Computed values

Cu$_2$PdTi$_3$ [P4/mmm]
functional: DFT (PBEsol)
formation energy: -0.22 eV/atom

AgAlTe$_2$ [P3m1]
functional: DFT (r2SCAN)
volume: 27.0 Å³/atom
lab value: AgAlTe2 (I-42d): volume 29.31 Å³/atom (diffraction)